Simulation summary

| Crystal | Symmetry | Case | Functional | Remark | Result | measured |
|---|---|---|---|---|---|---|
| CaInAlGe2 | P3m1 | - | MS0 | - | electronic DOS in a window of about ±0.2 eV centered on the Fermi energy 0.103 states/eV per atom | - |
| PbZn3S4 | P-43m, no. 215 | - | DFT-r2SCAN | - | crystal density 4.785 g/cm^3; ⟨dNN⟩ 2.431 Å; cell parameter a 5.693 Å; mean bond length between the Pb site and its 4 nearest neighbours 2.754 Å | - |
| In2GaSe3 | C2/m, no. 12 | - | vdW-DF2 | - | ΔHf -0.5 eV/atom | - |
| ordered AlSb0.75As0.25 | R-3m, no. 166 | - | PET-OMAD-S (machine-learned potential) | - | ΔHf 0.0 eV/atom | - |
| Ti2Pd2Ni2InAl | P-4m2, no. 115 | - | DFT-HSE06 | - | ΔHf -0.6 eV/atom | - |
| ordered SnS0.4Se0.6 | Immm, no. 71 | - | rev-vdW-DF2 | doubtful: it includes the strain energy of another functional's geometry | ΔHf -0.5 eV/atom | - |
| K2SrSnTe4 | I-42m, no. 121 | - | HISS+SOC | - | calculated band-gap energy 1.9 eV | - |
| Mg5Zn | P-62m, no. 189 | - | DFT-PBEsol | - | ΔHf 0.0 eV/atom | - |
| Rb2PdOSe | Imm2, no. 44 | under +1.8% shear between [010] and [001] | PET-OMat-S (machine-learned potential) | - | frequency of the lowest Γ-point optical mode (negative values denote imaginary frequencies) 44.73 1/cm | - |
| TiMo | Imma, no. 74 | - | DFT-PBEsol | without LO-TO splitting | top zone-centre optical mode 272 1/cm | - |
| Mg3Hf3NiPd5 | Cmm2, no. 35 | - | DFT-PBEsol | without LO-TO splitting | top zone-centre optical mode 268 1/cm | - |
| InAlSSe | Pm, no. 6 | - | r²SCAN+D3(BJ) | - | cell volume per atom 26 Å³/atom | - |
| BaRh2GeAs | I4mm | +3% biaxial strain in the (001) plane | DFT (LDA) | - | calculated band-gap energy 0.0 eV | - |
| Ti3Fe2Zn | P4/mmm | at 5 GPa | DFT-r2SCAN | - | volumetric change -2.712 % | - |
| Ga2SSe2 | Imm2, no. 44 | - | r²SCAN+D4 | - | calculated band-gap energy 1.9 eV | - |
| MgScIrSi | F-43m, no. 216 | - | DFT-HSE06 | - | calculated band-gap energy 1.3 eV | - |
| SnSe | Fmm2 | at 4 GPa | vdW-DF3-opt2 | - | calculated band-gap energy 0.0 eV | SnSe (B29, Pnma) at ambient pressure: band gap = 0.88 eV |
| AsSeCl | P3m1 | - | DFT (LDA) | - | cell volume per atom 23 Å³/atom | - |
| KLaIn2Br6 | R3, no. 146 | - | HISS+SOC | - | cell volume per atom 41 Å³/atom | - |
| Ti3InAl2 | P4/mmm | - | DFT-r2SCAN | - | electronic DOS in a window of about ±0.2 eV centered on the Fermi energy 0.754 states/eV per atom; direction-averaged Drude plasma frequency 4.204 eV; basal-plane Drude plasma energy ħω_p 4.887 eV; Drude plasma frequency for light polarized along c 2.292 eV; directionally averaged resistivity–mean free path product 11.71 10⁻¹⁶ Ω m²; (ρλ)_ab 8.633 10⁻¹⁶ Ω m² | - |
| LiC2S2 | C2/m, no. 12 | - | DFT-PBEsol | doubtful | total (electronic + ionic) dielectric constant 10 | - |
| FePt2Ni | C2/m | - | DFT-PBEsol | - | electronic DOS in a window of about ±0.4 eV centered on the Fermi energy 1.063 states/eV per atom; spin polarization near EF -41.93 %; max. atomic spin moment ms 3.012 μB | - |
| RbRhS2 | R3m, no. 160 | - | SCAN | - | ΔHf -0.9 eV/atom | - |
| baddeleyite-type NbNO | - | biaxially strained by +0.5% in the (010) plane | AM05 | - | cell volume per atom 11 Å³/atom | unstrained NbNO (P21/c): volume = 10.65 Å³/atom (diffraction) |